DFT (PBE) predicts that the P_O defect (next to 2 Ta) in Ba2ScTaO6 (space group Amm2) (with 16.7% phosphorus) has a lattice parameter a of 8.330 Å, a unit-cell parameter b of 6.526 Å, a c-axis lattice parameter of 6.520 Å, a doped-site bond distance d_avg, averaged over the 2 nearest neighbours of 2.562 Å and a volume change per atom of 19.91 %. DFT (PBE) gives the Sb_Te defect in a sheet of gallium telluride (sublattice concentration 1/18) a lattice parameter a of 4.154 Å, a separation of the outermost nuclei along the surface normal of 5.043 Å, a doped-site bond distance d_avg, averaged over the 3 nearest neighbours of 2.636 Å and a relative change in area per atom of 0.956 %. DFT (PBEsol) predicts that the C_N defect (site 2 of 2) in δ-molybdenum mononitride (space group P6_3mc) (sublattice concentration 1/16) has a lattice parameter a of 5.680 Å, a c-axis lattice parameter of 5.621 Å, a doped-site bond distance d_avg, averaged over the 6 nearest neighbours of 2.147 Å and a volume change per atom of 0.212 %. DFT (r2SCAN) predicts that the Cd_In defect in Au2InGa2 (space group P6_3/mmc) (sublattice concentration 1/6) has a lattice parameter a of 4.215 Å, a c-axis lattice parameter of 13.07 Å, a doped-site bond distance d_avg, averaged over the 6 nearest neighbours of 2.856 Å and a volume change per atom of -0.162 %. r2SCAN+D3(BJ) gives WVS4 (space group P-6m2) a lattice parameter a of 3.169 Å and a c-axis lattice parameter of 12.19 Å. DFT (PBEsol) gives Sc substituting for Zr in Hf3Zr2N5 (space group R-3m) (16.7% Sc) a lattice parameter a of 3.191 Å, a c-axis lattice parameter of 39.13 Å, a doped-site bond distance d_avg, averaged over the 6 nearest neighbours of 2.256 Å and a volume change per atom of -0.454 %. DFT (LDA) gives ordered Hf0.5Ti0.5O2 (space group P-42_1m) a lattice parameter a of 4.666 Å and a c-axis lattice parameter of 6.112 Å. DFT (PBE) gives Bi substituting for Cd (site 2 of 2) in CdTe (space group C2) (under -1.5% of biaxial strain in the (10-10) plane, 1 in 12) (remark: doubtful) a lattice parameter a of 8.164 Å and a volume change per atom of -0.268 %. DFT (r2SCAN) gives Ta5NbN3 (space group Cm) a lattice parameter a of 5.287 Å, a unit-cell parameter b of 9.175 Å and a c-axis lattice parameter of 4.939 Å. PBE+D3(BJ) predicts that TaWMo2Se8 (space group P-6m2) has a lattice parameter a of 3.315 Å and a c-axis lattice parameter of 25.38 Å. DFT (r2SCAN) predicts that HfWC (space group P3m1) has a lattice parameter a of 3.110 Å and a c-axis lattice parameter of 5.006 Å. DFT (PBE) gives Mn substituting for Al in A15 Mo3Al (space group Pm-3n) (1 in 8) a lattice parameter a of 4.968 Å, a doped-site bond distance d_avg, averaged over the 12 nearest neighbours of 2.764 Å and a volume change per atom of -0.148 %. DFT (PBEsol) gives the As_C defect (next to 3 Si and 1 Ta) in TaSiC2 (space group P3m1) (with 25% arsenic) a lattice parameter a of 3.306 Å, a c-axis lattice parameter of 5.963 Å, a doped-site bond distance d_avg, averaged over the 4 nearest neighbours of 2.366 Å and a volume change per atom of 15.70 %. DFT (r2SCAN) gives alpha-PbO2-type titanium dioxide a lattice parameter a of 4.549 Å, a unit-cell parameter b of 5.515 Å, a c-axis lattice parameter of 4.909 Å, a density ρ of 4.307 g/cm3, an average nearest-neighbor distance of 1.881 Å and a minimum nearest-neighbour distance of 1.881 Å. When it is measured, a = 4.531, b = 5.501, c = 4.906 Å (powder, on the paper's own axes) and the density is 4350 kg/m³ (α-PbO2 type, theoretical density from unit cell). DFT (PBEsol) predicts that Sc6CdIn (space group P-6m2) has a lattice parameter a of 6.327 Å and a c-axis lattice parameter of 5.125 Å. PBE+D3(BJ) gives the Cl_S defect (site 2 of 4) in ZrPtS4 (space group P3m1) (with 2.78% chlorine) a lattice parameter a of 3.584 Å, a c-axis lattice parameter of 10.98 Å, a doped-site bond distance d_avg, averaged over the 3 nearest neighbours of 2.679 Å and a volume change per atom of -0.019 %. PBE+D3(BJ) predicts that BiSb3Se6 (space group R3m) has a lattice parameter a of 4.054 Å and a c-axis lattice parameter of 56.18 Å. DFT (PBEsol) predicts that the Al_Fe defect (site 5 of 6) in Fe3CoPdNi (space group P4mm) (with 8.33% aluminum) has a lattice parameter a of 2.630 Å, a c-axis lattice parameter of 20.32 Å, a doped-site bond distance d_avg, averaged over the 12 nearest neighbours of 2.511 Å and a volume change per atom of 0.226 %. DFT (r2SCAN) gives Zn3SiGe2N6 (space group C2/m) a lattice parameter a of 5.049 Å, a unit-cell parameter b of 8.748 Å and a c-axis lattice parameter of 5.282 Å. DFT (PBEsol) predicts that SnZn4O5 (space group I-4) has a lattice parameter a of 7.410 Å, a c-axis lattice parameter of 4.739 Å, a density ρ of 5.874 g/cm3, an average nearest-neighbor distance of 2.014 Å and an average distance from Sn to its 4 nearest neighbors of 2.261 Å. DFT (PBE) gives the Ta_Mo defect in tetragonal molybdenum disilicide (with 11.1% tantalum) a lattice parameter a of 3.227 Å, a c-axis lattice parameter of 7.920 Å, a doped-site bond distance d_avg, averaged over the 10 nearest neighbours of 2.650 Å and a volume change per atom of 0.956 %. PBE+D3(BJ) gives TaW2SnSe3S5 (space group P3m1) a lattice parameter a of 3.315 Å and a c-axis lattice parameter of 24.95 Å. DFT (PBEsol) gives Ge substituting for In (site 2 of 2) in InGa2N3 (space group P3m1) (1 in 6) a lattice parameter a of 3.277 Å, a c-axis lattice parameter of 16.16 Å, a doped-site bond distance d_avg, averaged over the 4 nearest neighbours of 1.884 Å and a volume change per atom of -1.339 %. DFT (PBEsol) predicts that HfZr5N6 (space group C2/m) has a lattice parameter a of 16.70 Å, a unit-cell parameter b of 3.212 Å, a c-axis lattice parameter of 5.564 Å and a β angle of the conventional unit cell of 109.4 degrees. DFT (PBEsol) gives In3AsSb2 (space group Imm2) (under -0.75% of biaxial strain in the (100) plane ({110} on the underlying cubic axes)) a lattice parameter a of 4.486 Å, a unit-cell parameter b of 4.546 Å and a c-axis lattice parameter of 18.93 Å. DFT (PBE) predicts that tetragonal diplatinum silicide has a lattice parameter a of 3.968 Å, a c-axis lattice parameter of 6.021 Å, a density ρ of 14.65 g/cm3, an average nearest-neighbor distance of 2.490 Å and a minimum nearest-neighbour distance of 2.490 Å. Measurements on it find a = 3.933, c = 5.91 Å (α, ZrH2 type, at 34 at.% Si) and a density of 15.196 g/cm³ (α, ZrH2 type, at 34 at.% Si, X-ray density). rev-vdW-DF2 predicts that Sn3S2 (space group P21/m) has a lattice parameter a of 7.653 Å, a unit-cell parameter b of 4.049 Å, a c-axis lattice parameter of 8.746 Å, a density ρ of 5.270 g/cm3, an average nearest-neighbor distance of 2.702 Å and a β angle of the conventional unit cell of 102.2 degrees. DFT (PBE) gives GeSc2Te4 (space group I-4m2) a lattice parameter a of 5.920 Å and a c-axis lattice parameter of 11.73 Å. DFT (PBEsol) predicts that ordered Mg0.5Zn0.5O (space group P3m1) has a lattice parameter a of 3.266 Å, a c-axis lattice parameter of 5.124 Å, a density ρ of 4.269 g/cm3, an average nearest-neighbor distance of 1.972 Å and a minimum nearest-neighbour distance of 1.964 Å. DFT (PBE) predicts that the Zn_Au defect in Fe2Ni2AuCu (space group Pm) (with 25% zinc) has a lattice parameter a of 4.468 Å, a unit-cell parameter b of 2.614 Å, a c-axis lattice parameter of 6.412 Å, a doped-site bond distance d_avg, averaged over the 12 nearest neighbours of 2.618 Å and a volume change per atom of -1.868 %. DFT (r2SCAN) gives GaB4N5 (space group R3m) a lattice parameter a of 2.684 Å and a c-axis lattice parameter of 33.28 Å. DFT (PBEsol) gives WRuO4 (space group P-42_1m) a lattice parameter a of 4.758 Å, a c-axis lattice parameter of 5.669 Å, a density ρ of 9.027 g/cm3, an average nearest-neighbor distance of 1.933 Å and a minimum nearest-neighbour distance of 1.890 Å.